{"compound": "tolovkite (IrSbS)", "method": "HSE06 hybrid DFT", "mean atomic volume [Å^3/atom]": 18, "experiment": "IrSbS (Pca21): volume = 18.23 Å³/atom (diffraction)"}
{"compound": "Ta8N13", "space_group": "Pm", "system": "without spin polarization", "method": "r2SCAN meta-GGA", "mean atomic volume [Å^3/atom]": 13}
{"compound": "Cs2TiS3", "space_group": "Cmcm", "method": "r2SCAN meta-GGA", "mean atomic volume [Å^3/atom]": 31}
{"compound": "Sr8Bi5Br", "space_group": "I-4", "method": "r2SCAN+rVV10", "mean atomic volume [Å^3/atom]": 37}